DFT results

According to DFT-PBEsol, zinc-blende InAs [F-43m] (+1.2% biaxial strain in the (111) plane) has a mean atomic volume of 28.7 Å^3/atom. In experiments on unstrained InAs (F-43m), the volume is 27.79 Å³/atom (diffraction).

According to optB88-vdW, Ba2AgSb [Fm-3m] (+3% biaxial strain in the (001) plane) has a calculated direct band gap of 0.657 eV.